Computed values

- CuAu-type NbIr: rMS-RPBEl N(E) within ~0.4 eV of E_F 0.828 states/eV per atom
- Cu3SbS4 (Pmn21, no. 31): r2SCAN-L calculated VBM–CBM gap 0.00 eV; vs experiment: Cu3SbS4 (famatinite, I-42m): band gap = 0.74 eV (298 K)
- ScCu2O4 (C2/c, no. 15), Lu_Sc, 1 of 4 replaced: vdW-DF2 (remark: doubtful: the cells may differ in a second way, such as a distortion that only some of them made, so their differences needn't come from the stated change) N(E) within ~0.4 eV of E_F 0.345 states/eV per atom, spin polarisation in the vicinity of the Fermi level 28.15 %, largest atomic spin magnetic moment 0.408 μ_B
- Fe2O3 (R-3c): GGA-PBEsol cell volume per atom 8.6 Å³/atom; vs experiment: volume = 10.04 Å³/atom (diffraction)
- tetrataenite (NiFe), Ag_Fe, 1 of 16 replaced: GGA-PBEsol substitutional energy 1.23 eV
- K2CdN12 (C2/m, no. 12), neutral V_N (site 5 of 6), 45 atoms/cell: DD-r2SCANH (remark: doubtful) calculated maximum gap around the Fermi energy 3.323 eV
- (010)-oriented InGaAlP3 surface (Cc, no. 9), t_film = 5.9 Å: v2-sregTM calculated VBM–CBM gap 0.82 eV
- ordered Ga0.75Al0.25P0.75Sb0.25 (P3m1, no. 156), Zn_Al (next to 3 P and 1 Sb), 1 of 6 replaced: r2SCAN meta-GGA a 3.946 Å, length of lattice vector c 26.37 Å, mean distance between the dopant and its 4 nearest neighbours 2.459 Å, ΔV/V (per-atom volumes) -0.457 %
- β-Nb2C (P-31m), Zr substituting for Nb, 1 in 18: HSE06 hybrid DFT substitutional energy 0.30 eV
- In4Al2P5As (Cm), neutral In vacancy (site 2 of 4), 48-atom cell: r2SCAN meta-GGA calculated maximum gap around the Fermi energy 1.011 eV, calculated energy separation between the highest filled and lowest empty states 0.157 eV
- Pt2GeSi2 (P21/m, no. 11): v2-sregTM N(E) within ~0.2 eV of E_F 0.313 states/eV per atom
- MnCoPt6Pd2Ni2 (Pm, no. 6): MACE-MPA-0 (machine-learned potential) compression modulus 206 GPa
- (100)-oriented Ag8Sb surface (I4/mmm, no. 139), t_film = 13.0 Å: HSE06 hybrid DFT N(E) within ~0.2 eV of E_F 0.285 states/eV per atom
- Sn5Te7 (P-3m1, no. 164), Sb_Sn (site 3 of 3), 20% Sb-doped: r2SCAN+rVV10 a 4.311 Å, length of lattice vector c 23.77 Å, mean distance between the dopant and its 6 nearest neighbours 3.084 Å, ΔV/V (per-atom volumes) 0.408 %
- La2Au4Ag3 (Fmmm, no. 69): HSE12 calculated VBM–CBM gap 0.00 eV
- (101)-oriented lanthanum niobate surface (I41/a, no. 88), t_film = 14.6 Å: HSE06 hybrid DFT E_surf 0.92 J/m2